Q: What does r2SCAN+rVV10 give for La3SbO4(OH) (space group R3m, No. 160)?
A: The volume is 17.2 Å³/atom.

Task: estimate the r²SCAN result for CrVO4-type aluminium phosphate.
Answer: volume 9.7 Å³/atom
Measurements on AlPO4 (P3221) find a volume of 12.88 Å³/atom (298 K, diffraction).

Task: estimate the r2SCAN+rVV10 result for Li2SnSe3 (space group P6322).
Answer: net magnetic moment 0.00 μB/atom

Q: What does r²SCAN give for zirconium trisulfide (space group P21/m, No. 11)?
A: The electronic permittivity by r2SCAN is 6.61.

Task: estimate the r2SCAN+U result for Cs3MnO2(SeO3) (space group P-1, No. 2).
Answer: volume 23.4 Å³/atom

Task: estimate the r2SCAN+rVV10 result for Ti2N2ClF (space group P21/m, No. 11).
Answer: density 3.35 g/cm³ and cohesive energy 5.79 eV/atom

Q: What does r²SCAN give for Li3Ta3Se4S2 (space group R3m, No. 160)?
A: The shear modulus is 55.9 GPa and the Young's modulus is 136 GPa.

Q: What does PBE give for hexagonal lithium phosphide (space group P63/mmc, No. 194)?
A: The net magnetic moment is 0.00 μB/atom.